When RuPt4Au (Amm2) is calculated with HSE06 hybrid DFT (remark: doubtful: it includes the strain energy of another functional's geometry), the E_f is 0.15 eV per atom. When Pt₃Rh₃Mg₄In₂ (#51) (m/n superlattice, m = 2, n = 2) is calculated with DFT (PBEsol), the K_0 is 143 GPa. When MgHfZrIn (#51) (m/n superlattice, m = 1, n = 1) is calculated with HSE06 hybrid DFT, the E_f is -0.15 eV per atom. We ran r2SCAN meta-GGA on LiCo2Si (Fm-3m) and found that its ν (Hill average) is 0.214, its speed of sound (longitudinal, polycrystalline) is 7.627 km/s, its transverse sound velocity v_t of the polycrystalline aggregate is 4.599 km/s and its Θ_D (elastic) is 705.4 K. We ran HSE06 hybrid DFT on CsAuSe (#63) and found that its computed band gap E_g is 2.60 eV. We ran DFT (PBEsol) on Ti3S (Cmcm) and found that its E_f is -0.95 eV per atom. When Ir₃Co (#139) is calculated with vdW-DF-cx, the electronic density of states near the Fermi level (within about 0.4 eV) is 1.216 states/eV per atom, the degree of spin polarisation around E_F is -0.89 % and the highest spin moment of any atom is 0.713 μB. We ran PBE0-1/3 on LaCmBr₃Cl₃ (#174) (m/n superlattice, m = 1, n = 1) and found that its total magnetic moment per atom is 0.88 μB/atom. When ordered Zr₀.₅Ti₀.₅Te₂ (#10) is calculated with r²SCAN-L (remark: doubtful: it includes the strain energy of another functional's geometry), the E_f is -0.89 eV per atom. We ran OFR2 on CsKRbAu₃As₂ (#166) (m/n superlattice, m = 2, n = 2) (remark: doubtful: it includes the strain energy of another functional's geometry) and found that its E_f is -0.52 eV per atom. We ran DFT (PBEsol) on Ag4SiGeS2Te4 (Cm) (1 + 1 superlattice) and found that its atomic volume is 26.4 Å³/atom. We ran DFT-LDA on AgCu (#65) (remark: doubtful: it includes the strain energy of another functional's geometry) and found that its E_f is 0.08 eV per atom. When zinc-blende GeC (F-43m) is calculated with GFN1-xTB (tight binding), the atomic volume is 12.4 Å³/atom. We ran PET-OMat-S (machine-learned potential) on Rb₂ZrBr₆ (#225) and found that its atomic volume is 37.1 Å³/atom. We ran r2SCAN meta-GGA on InAl₂NP₂ (#156) and found that its average electron effective mass is 0.13 m₀. When ordered Co₂Zr₀.₅Ti₀.₅Si₂ (#59) (m/n superlattice, m = 2, n = 2) is calculated with PET-OMat-S (machine-learned potential), the atomic volume is 13.2 Å³/atom. When Co₄NiPt (#11) (m/n superlattice, m = 4, n = 4) is calculated with SevenNet-0 (machine-learned potential), the Voigt–Reuss–Hill shear modulus is 60.26 GPa, the E_Hill is 164.7 GPa, the ν (Hill average) is 0.366, the speed of sound (longitudinal, polycrystalline) is 4.979 km/s, the transverse sound velocity v_t of the polycrystalline aggregate is 2.286 km/s and the Θ_D (elastic) is 337.4 K. When CdZn₅S₆ (#146) is calculated with Stillinger-Weber (force field), the atomic volume is 20.6 Å³/atom. We ran DFT (PBEsol) on ZrTe (P-6m2) and found that its E_f is -0.99 eV per atom. We ran SevenNet-0 (machine-learned potential) on Ti₂Cu₃ (#129) and found that its atomic volume is 13.8 Å³/atom. Measurements on it find a volume of 13.67 Å³/atom (diffraction). When americium oxychloride (#129) is calculated with TM, the highest spin moment of any atom is 5.983 μB. When Ca₂AgMg (#11) is calculated with DFT (PBEsol), the E_f is -0.18 eV per atom. When Zn₄Ga₂MgAl (#12) (m/n superlattice, m = 2, n = 2) is calculated with r2SCAN meta-GGA (remark: doubtful: the k-mesh, or the interpolation on it, may be too coarse), the average nearest-neighbour interatomic distance is 2.699 Å, the cell parameter a is 9.073 Å, the unit-cell edge length b is 2.976 Å, the cell parameter along the c axis is 19.21 Å, the angle between the a and c axes of the conventional cell is 98.17 deg and the average bond length from Al to its 12 closest atoms is 2.807 Å. We ran DFT (PBEsol) on Ga₄N₂PAs (#38) and found that its atomic volume is 15.9 Å³/atom.